First-principles data

Zr6Al2BC (space group Fm-3m, cubic), superlattice with 1/1 periodicity by PET-OMat-S (machine-learned potential) → bulk modulus B_0 125 GPa
CuInSeS (space group P-4), 2 + 2 superlattice by DFT-r2SCAN (remark: doubtful: the gap is so narrow that the bands may be inverted) → m_e* 0.04 m_0
PtZnO2 (space group R-3m, rhombohedral) by DFT-r2SCAN → volume 11.4 A^3/atom
Sb2S2Te, 2D sheet, bilayer, parallel stacking, S over Te by rev-vdW-DF2 → valence band maximum below the vacuum level 5.90 eV
Co4NiAg (space group Amm2) by PET-OMat-S (machine-learned potential) → G_H 74.08 GPa, Young's modulus (Voigt–Reuss–Hill average) 193.0 GPa, Voigt-Reuss-Hill Poisson ratio ν_VRH 0.303, longitudinal sound velocity v_l (polycrystalline) 5.315 km s⁻¹, transverse sound velocity v_t of the polycrystalline aggregate 2.827 km s⁻¹, Debye temperature Θ_D from the average sound velocity 410.6 K
Ag2BrI, sheet by SCAN (remark: doubtful) → electron affinity χ 4.29 eV
Ti4GeB2P (space group P-6m2, hexagonal) by PET-OMat-S (machine-learned potential) → bulk modulus B_0 137 GPa
BaSrCaMgCd2Sb2As2 (space group Cm, monoclinic), superlattice with 1/1 periodicity by PBEsol+D3 (remark: doubtful: it includes the strain energy of another functional's geometry) → formation energy from the elements -0.79 eV per atom
KRbTiCl5 (space group Pmmm, orthorhombic), superlattice with 1/1 periodicity by MACE-MPA-0 (machine-learned potential) → G_H 5.12 GPa, Young's modulus (Voigt–Reuss–Hill average) 13.83 GPa, highest Gamma-point phonon wavenumber of the calculated cell 307.9 cm⁻¹, Voigt-Reuss-Hill Poisson ratio ν_VRH 0.351, longitudinal sound velocity v_l (polycrystalline) 3.091 km s⁻¹, transverse sound velocity v_t of the polycrystalline aggregate 1.480 km s⁻¹
hexagonal close-packed Ru by DFT-r2SCAN → volume 13.5 A^3/atom; vs measured: volume = 13.57 Å³/atom (diffraction)
Sc4CoZnAlGa (space group R3m, rhombohedral), superlattice with 1/1 periodicity by DFT-PBEsol → mass density 4.762 g/cm3, mean distance to the closest neighbouring atom 2.765 angstrom, lattice parameter along the a axis 4.632 angstrom, lattice constant c 22.57 angstrom, average distance from Ga to its 14 nearest neighbors 3.030 angstrom, average distance from Al to its 14 nearest neighbors 3.012 angstrom
C15 NbCo2 (space group Fd-3m, cubic) by vdW-DF-cx → electronic density of states near the Fermi level (within about 0.4 eV) 1.543 states/eV per atom
LaYCd6 (space group P4/nmm, tetragonal), superlattice with 2/2 periodicity by DFT-HSE06 → calculated E_gap 0.00 eV
ScCoB2 (space group Amm2, orthorhombic) by MACE-MPA-0 (machine-learned potential) → volume 11.6 A^3/atom
Zr2Co2Pd (space group Immm, orthorhombic) by DFT-r2SCAN → volume 15.9 A^3/atom
hcp Al (space group P6_3/mmc, hexagonal) by PET-MAD-S 1.6 (machine-learned potential) → bulk modulus B_0 86 GPa; vs measured: Al (Fm-3m): bulk modulus = 75 GPa (pure, soft)
NdPt2SiGe (space group I4mm, tetragonal), superlattice with 1/1 periodicity by MACE-MPA-0 (machine-learned potential) → Debye temperature Θ_D from the average sound velocity 217.6 K
Ca2Al2Ga2SnGe (space group Cmmm), 1 + 1 superlattice by vdW-DF2 → volume 24.1 A^3/atom
MgZnSn2Sb4 (space group I-4, tetragonal), superlattice with 1/1 periodicity by r2SCAN+D3(BJ) → hole effective mass m_h* harmonically averaged over directions 0.087 m_0
In4SeS (space group R-3m, rhombohedral), superlattice with 2/2 periodicity by BEEF-vdW → electronic density of states near the Fermi level (within about 0.4 eV) 0.326 states/eV per atom
CdZn5Se6 (space group R3, rhombohedral) by DFT (LDA) (remark: doubtful: it includes the strain energy of another functional's geometry) → formation energy from the elements -0.62 eV per atom
ZrTa3AlSn (space group Amm2), 2 + 2 superlattice by DFT-r2SCAN → volume 19.1 A^3/atom
ScSeF (space group P4/nmm, tetragonal) by HISS+SOC → calculated E_gap 1.55 eV
ZrTiCl4Br4 (space group P2), 1 + 1 superlattice by rev-vdW-DF2 (remark: doubtful) → m_e* 3.93 m_0